First-principles data

cadmium selenide (CdSe) in #194 | r2SCAN | V/N 23.3 Å^3/atom [measured: CdSe (P63mc): volume = 28.05 Å³/atom (diffraction)]
Lu₂OSeF₂ in #166, +2% isotropic strain within the (11-20) plane | PBEsol | strain energy 6.537 meV/atom | half-trace of the in-plane stress tensor (compression negative) 3.419 GPa
SbTe5 in P2/m | LDA | formation enthalpy -0.02 eV per atom
pyrite-type lead(IV) oxide | PBEsol | relative energy vs. the Pnnm polymorph 28.67 meV/atom
Li₂SiS₃ in #36 | r2SCAN+D3(BJ)-ATM (remark: without LO-TO splitting) | highest optical phonon frequency at Γ 598 1/cm
Al₆Zr₂Y in #191 | HSE06 (remark: without LO-TO splitting) | highest optical phonon frequency at Γ 433 1/cm
TiO₃ in #63 | r2SCAN+D3(BJ) (remark: doubtful) | CBM effective mass 2.90 m0
Co₃Fe₂Mn in #123, +2.4% (110) biaxial strain, out-of-plane dimension fixed | HSE06 | DOS within ~0.2 eV of EF 0.287 states/eV per atom | spin polarization around the Fermi energy -27.65 % | largest local magnetic moment (spin contribution) 3.784 Bohr magnetons | strain energy 14.98 meV/atom | half-trace of the in-plane stress tensor (compression negative) 7.440 GPa